Calculated properties

Pb$_2$Nd$_2$ZnW$_2$O$_{12}$ (R-3) | r2SCAN | magnetization M 0.3 μ_B/atom
Ta$_3$Ag (Pm-3n) | r2SCAN | volume 18 Å³ per atom
Cs$_2$TiWN$_4$ (I-4) | r²SCAN+SOC (remark: doubtful) | m$_h$* (harmonic average over directions) 0.599 m0
LiBa2O6I (Fm-3m) | PBEsol | volumetric mass density 6.212 g/cm³ | mean nearest-neighbour (NN) spacing 2.121 Å | lattice parameter a 8.140 Å | Li-site bond length averaged over the 6 nearest neighbours 2.174 Å
Cs2RbRuF6 (I4/m) | PBEsol | calculated energy gap 0.0 eV
As$_2$SeTe$_2$ (R-3m) | r2SCAN | effective mass of electrons 0.10 m0
W$_2$NiPt (Pmmm) | r2SCAN | incompressibility 297 GPa
In$_3$Bi$_3$Te$_5$Se (Cm) | HSE06 | calculated energy gap 0.6 eV
ScTi$_4$Ga$_5$ (P4/mmm) | PBEsol | formation energy per atom -0.5 eV atom⁻¹
wurtzite cadmium monoxide, +1% [11-20] uniaxial strain | AM05 (remark: without LO-TO splitting) | highest optical phonon frequency at Γ 428 cm^-1; vs expt.: unstrained CdO (rocksalt, Fm-3m): highest zone-centre phonon 262 cm⁻¹ (infrared measurements)
LiC$_2$O$_2$ (C2/m) | PBEsol | incompressibility 42 GPa
FePd$_8$ (I4/mmm) | PBEsol | volume 14 Å³ per atom
Au$_3$Cu (Pmmn) | r2SCAN | incompressibility 152 GPa
AgScInAl (Pmmm), in the MgScInAl lattice | SCAN+rVV10 | DOS near E$_F$ (about ±0.2 eV) 0.523 states/eV per atom | average Fermi velocity 6.449 10⁵ m/s
V$_2$W$_2$S$_7$Te (P3m1), in the Nb$_2$W$_2$S$_7$Te lattice | r²SCAN+D3(BJ) | mean nearest-neighbour (NN) spacing 2.424 Å | mean first-shell distance at the V site 2.366 Å
cotunnite hafnium(IV) oxide (Pnma) | mTASK | m$_h$* (harmonic average over directions) 1.031 m0
CaSc$_2$SiO$_6$ (Cc) | rigid-ion Morse (force field) | G$_{Hill}$ 53.34 GPa | aggregate Young's modulus Y (VRH) 136.5 GPa | VRH Poisson's ratio 0.280 | polycrystalline longitudinal sound velocity 7.210 km/s | polycrystalline transverse sound velocity 3.987 km/s | Debye temperature (elastic) 568.7 K
Co$_2$Ir$_3$Al$_4$ (Pmmm) | PBEsol | magnetization M 0.4 μ_B/atom
InAl$_3$P$_2$As$_2$ (R3m) | vdW-DF2 | volume 25 Å³ per atom
GaAl4P4As (I-4) | GFN1-xTB (tight binding) (remark: without LO-TO splitting) | highest optical phonon frequency at Γ 401 cm^-1
Mn$_3$Sn (Fm-3m), -4.5% [001] uniaxial strain | PBEsol (remark: not the ground state; doubtful) | atomic orbital magnetic moment (most magnetic element) 0.021 μB | ΔE vs. the undeformed cell -120.4 meV per atom | stress along the uniaxial loading direction (positive for tension) -3.038 GPa
Ti$_4$Ag$_3$ (I4/mmm) | MACE-MPA-0 (machine-learned potential) | incompressibility 116 GPa
C6H4S4 (P-1) | MGGAC | m$_h$* (harmonic average over directions) 2.540 m0
Cs2IrF6 (Fm-3m), +3% biaxial strain in the (111) plane, other dimensions held | PBEsol | calculated energy gap 0.0 eV